First-principles data

PET-MAD-S 1.6 (machine-learned potential) gives MoSiC2 [#115] a K0 of 192 GPa. DFT (PBE) gives PtCd2 [Fm-3m] a K0 of 87 GPa. PET-OMat-S (machine-learned potential) gives gold sesquioxide (Au2O3) [#43] a K0 of 80 GPa. DFT (PBEsol) predicts that ScCd [#221] (in the unit cell of ScAg) has a K0 of 112 GPa. DFT (PBE) predicts that tungsten mononitride (WN) [#194] has a K0 of 381 GPa. In the lab, WN (P-6m2) shows a bulk modulus of 383 GPa. DFT (PBEsol) predicts that LiBr [Fm-3m] (on the lattice of LiCl) has a K0 of 64 GPa. In the lab, LiBr (NaCl structure, Fm-3m) shows a bulk modulus of 24.27 GPa (Murnaghan fit to 45 kbar, piston displacement compression). DFT (PBEsol) predicts that AgAlTe2 [I-42d] has a K0 of 51 GPa. PBE+D3 predicts that Sn2GeSi [P-4m2] has a K0 of 50 GPa. PET-OMAD-S (machine-learned potential) predicts that BaSrPd4Sb4 [#12] has a K0 of 72 GPa. r2SCAN meta-GGA gives YScAlN3 [#156] (in the unit cell of YScGaN3) a K0 of 179 GPa. SevenNet-0 (machine-learned potential) predicts that Ge15C [Amm2] has a K0 of 51 GPa. PET-OMat-S (machine-learned potential) predicts that Cd4SnSe5 [#139] has a K0 of 55 GPa. MACE-MPA-0 (machine-learned potential) gives Sr2ZrOsO6 [#123] a K0 of 159 GPa. DFT (PBE) predicts that B2S2Te [I41md] has a K0 of 67 GPa. PET-OMat-S (machine-learned potential) predicts that ZrNb3Si2Ge2 [#25] (remark: doubtful: it relaxed to a cell whose proportions differ from the given one's by over 8%) has a K0 of 141 GPa. PET-OMAD-S+D3(BJ) (machine-learned potential) gives CsKSe [#216] a K0 of 18 GPa. DFT (PBE) predicts that face-centered cubic metallic silver has a K0 of 91 GPa. In experiments on it, the bulk modulus is 100 GPa (fcc, commercial purity). BLYP gives beta′-AuZn a K0 of 84 GPa. As measured, it has a bulk modulus of 138.4 GPa (single crystal, from measured elastic constants). MACE-MPA-0 (machine-learned potential) gives Ti3Ta3Al2C4 [#164] a K0 of 194 GPa. DFT (PBE) predicts that In2GaSb3 [I-4m2] has a K0 of 39 GPa. MACE-MPA-0 (machine-learned potential) gives RhCo4Ag [#174] a K0 of 153 GPa. PET-MAD-S 1.6 (machine-learned potential) gives Sn3Ge4Si3 [#8] a K0 of 60 GPa. PET-MAD-S 1.6 (machine-learned potential) predicts that K2Ge2PSb [P3m1] has a K0 of 33 GPa. MACE-MPA-0 (machine-learned potential) gives rock-salt vanadium(IV) carbide a K0 of 352 GPa.